DFT results

wurtzite ZnSe (P63mc), +0.5% uniaxial strain along [0001] by GGA-PBEsol → wavenumber of the lowest-lying optical phonon at the Brillouin zone centre (negative if imaginary) 51.90 cm⁻¹
tetragonal Mn2FeCo (P4/mmm), uniaxially strained by -1% along [001] by SCAN → computed bandgap energy 0.00 eV
TiVMoN3 (P3m1), at 4.5 GPa by SevenNet-l3i5 (machine-learned potential) (remark: doubtful: it relaxed to a cell whose proportions differ from the given one's by over 8%) → volume 9.4 A^3/atom
Mg4SnSiO8 (F-43m), +3% biaxial strain in the (001) plane by GGA-PBE → computed direct band gap 2.800 eV
NaCrSe2 (R-3m) by DFT-LDA (remark: doubtful: it includes the strain energy of another functional's geometry) → formation energy per atom -0.66 eV atom⁻¹
ZrSiC2 (P63mc) by r2SCAN meta-GGA → directionally averaged hole effective mass (harmonic mean) 0.717 mₑ
orthorhombic cobalt(II) sulfate (Cmcm) by GGA-PBEsol → net magnetization 0.50 μB/atom
trigonal ordered Cd0.5Zn0.5S (P3m1) by PBE+D3(BJ) → formation energy per atom -0.78 eV atom⁻¹
ScAlO3 (R-3c) by GGA-PBEsol → volume 9.4 A^3/atom [experimental value: ScAlO3 (Pnma): volume 9.30 Å³/atom (283 K, diffraction)]
tetragonal FeZnTe2 (P-4m2) by rev-vdW-DF2 → computed bandgap energy 0.00 eV
ordered WS1.5Se0.5, 2D sheet, uniaxial strain ε_xx = +1%, x ∥ shortest lattice vector by GGA-PBEsol → computed bandgap energy 1.80 eV
rhombohedral PbAl (R-3m) by GGA-PBE → volume 25.6 A^3/atom
tetragonal PbZrO2Se (P4/mmm) by GGA-PBEsol → density 7.343 g/cc, mean nearest-neighbor separation 2.366 Å, lattice parameter along the a axis 4.133 Å, c lattice constant 5.421 Å, avg. NN distance at the Pb site (12 neighbors) 3.246 Å
orthorhombic MoSiO4 (Cmmm) by r2SCAN meta-GGA → largest on-site spin moment 1.144 μ_B
hexagonal germanium diselenide (P6_222) by r2SCAN meta-GGA → directionally averaged hole effective mass (harmonic mean) 0.231 mₑ
rhombohedral CoCuAl2 (R3m), +3% biaxial strain in (10-10), no Poisson relaxation by GGA-PBE → mean nearest-neighbor separation 2.546 Å, minimum distance from Al to its nearest neighbors 2.482 Å, distance from aluminum to the furthest atom in its first coordination sphere 2.963 Å
orthorhombic ordered Na2S0.5Se0.5 (Amm2) by HSE03 → computed bandgap energy 2.09 eV
trigonal ordered Ge0.25Si0.75 (P3m1), in the unit cell of SnSi3 by GGA-PBEsol (remark: without LO-TO splitting) → highest-frequency Γ mode without LO–TO splitting 431 cm⁻¹ [experimental value: Ge0.25Si0.75 (diamond-type random alloy, Fd-3m): highest zone-centre phonon 502 cm⁻¹ (film, 300 K, Raman scattering)]
anatase TiO2 (I41/amd), -2.25% uniaxial strain along [001] by GGA-PBEsol → mean clamped-ion dielectric constant 6.746, directionally averaged long-wavelength refractive index 2.597, Δn (n_e − n_o) -0.103 [experimental value: unstrained TiO2 (anatase, I41/amd): electronic permittivity 6.25 (at 600 nm), refractive index 2.52 (powder, pigment), size of the birefringence 0.073 (at 589 nm, uniaxial negative)]
PbOS (P4/nmm), on the lattice of MoOS by r2SCAN meta-GGA → computed bandgap energy 0.00 eV
tetragonal ordered Sr0.5Ca0.5WS3 (P4/mmm) by GGA-PBE (remark: doubtful) → density of states N(E) averaged over approximately E_F ± 0.2 eV 0.335 states/eV per atom
orthorhombic ordered Mg0.4Zn0.6O (Imm2) by HSE03 → computed direct band gap 2.890 eV [experimental value: Mg0.4Zn0.6O (alloy, wurtzite, P63mc): optical gap 4.35 eV (film, 298 K, direct-gap plot, excitonic edge, barrier layer, optical transmittance)]
orthorhombic W2TeMoO12 (Pmmm), under 3 GPa by SevenNet-0 (machine-learned potential) → volume 14.0 A^3/atom
trigonal Sn2GeTe3 (P-3m1), uniaxially strained by +2.4% along [1-100] by r2SCAN+SOC → strain energy E_s 2.145 meV/atom, uniaxial stress (tension positive) 1.088 GPa
Hg3SeTe2 (P-3m1) by PET-MAD-S 1.6 (machine-learned potential) → formation energy per atom -0.07 eV atom⁻¹
thortveitite-type magnesium pyroarsenate, uniaxially strained by +1% along [100] by GGA-PBE → lattice parameter along the a axis 6.680 Å, b-axis lattice constant 8.652 Å, c lattice constant 4.837 Å, density 3.795 g/cc, mean nearest-neighbor separation 1.776 Å, minimum distance from As to its nearest neighbors 1.704 Å [experimental value: Mg2As2O7 (C2/m): a = 6.567, b = 8.524, c = 4.739 Å (X-ray diffraction, on the paper's own axes); unstrained Mg2As2O7 (thortveitite type, C2/m): density 4.004 g/cm³ (X-ray density)]
orthorhombic ordered Ge0.125Si0.875 (Pmm2), under 2 GPa by GGA-PBEsol → computed direct band gap 0.500 eV
hexagonal LuGaO3 (P6_3/mmc), (0001) in-plane biaxial strain of +0.5% by GGA-PBEsol → strain energy E_s 0.337 meV/atom, mean biaxial stress (tension positive) 1.157 GPa
tetragonal La2FeAlO6 (P4/mmm) by RPBE → density of states N(E) averaged over approximately E_F ± 0.2 eV 0.262 states/eV per atom, spin polarisation in the vicinity of the Fermi level -58.65 %, largest on-site spin moment 2.230 μ_B
trigonal ordered Cd0.5Zn0.5O (P3m1) by GGA-PBEsol (remark: doubtful: it includes the strain energy of another functional's geometry) → formation energy per atom -1.18 eV atom⁻¹
Cu3TeS3Cl (R3m), +1% biaxial strain in the (11-20) plane by r2SCAN meta-GGA → wavenumber of the lowest-lying optical phonon at the Brillouin zone centre (negative if imaginary) 60.78 cm⁻¹
rhombohedral ordered In0.5Ga0.5AlO3 (R3), (10-10) in-plane biaxial strain of -3.6% by DFT-LDA → strain energy E_s 32.10 meV/atom, mean biaxial stress (tension positive) -15.39 GPa